Calculated properties

With HSE06, we obtain for La4N2Se3 [C2/c] a lattice constant a of 13.36 Å, a lattice constant b of 10.34 Å, a lattice constant c of 6.619 Å, a density of 5.961 g/cm³, a mean distance to the nearest neighbour of 2.589 Å and a β of the conventional cell of 90.20 °.

Calculations on ZnSiN2 [R3m, #160] with r2SCAN+D3(BJ) yield a lattice constant a of 3.044 Å, a lattice constant c of 15.49 Å, a density of 4.866 g/cm³, a mean distance to the nearest neighbour of 1.770 Å, a shortest distance from Si to its first shell of neighbours of 1.640 Å and a longest distance from Si to its first shell of neighbours of 1.640 Å.

With HSE06, we obtain for Bi2Ag2RbCs3 [Pm, #6] a lattice constant a of 7.122 Å, a lattice constant b of 6.945 Å, a lattice constant c of 7.460 Å, a density of 5.257 g/cm³, a mean distance to the nearest neighbour of 3.364 Å and a β of the conventional cell of 106.9 °.

With r2SCAN+D3(BJ), we obtain for In3Te4 [R-3m] (+0.75% uniaxial strain along [1-100]) a lattice constant a of 4.291 Å, a lattice constant c of 41.16 Å, a density of 6.519 g/cm³, a mean distance to the nearest neighbour of 2.932 Å, a shortest distance from In to its first shell of neighbours of 2.865 Å and a longest distance from In to its first shell of neighbours of 3.240 Å. In the lab, unstrained In3Te4 (hR7, R-3m) shows a = 4.27, c = 40.9 Å.

Calculations on BiSrNa2F [P4/mmm, #123] with HSE06 yield a lattice constant a of 4.872 Å, a lattice constant c of 5.133 Å, a density of 4.928 g/cm³ and a mean distance to the nearest neighbour of 2.664 Å.

With r2SCAN, we obtain for CaF2-type CoSi2 (-1% uniaxial strain along [111]) a lattice constant a of 5.307 Å, a density of 5.117 g/cm³, a mean distance to the nearest neighbour of 2.290 Å, a shortest distance from Si to its first shell of neighbours of 2.290 Å, a longest distance from Si to its first shell of neighbours of 2.301 Å and a mean transverse strain of 0.265 %. Experimentally, unstrained CoSi2 (CaF2 structure, Fm-3m) has a = 5.356 Å (298 K). Experimentally, unstrained CoSi2 (CaF2 type, Fm-3m) has a density of 4.92 g/cm³.

Calculations on NiBaO3 [P63mc, #186] (+1% biaxial strain in the (0001) plane) with PBEsol yield a lattice constant a of 5.643 Å, a lattice constant c of 4.780 Å, a density of 6.148 g/cm³, a mean distance to the nearest neighbour of 2.061 Å, a shortest distance from O to its first shell of neighbours of 1.867 Å and a longest distance from O to its first shell of neighbours of 1.871 Å. Experiment gives unstrained NiBaO3 (P63mc) a = 5.631, c = 4.808 Å (diffraction).

With PBEsol, we obtain for Ga2MgGe [P4/mmm, #123] a lattice constant a of 4.124 Å, a lattice constant c of 4.234 Å, a density of 5.450 g/cm³ and a mean distance to the nearest neighbour of 2.916 Å.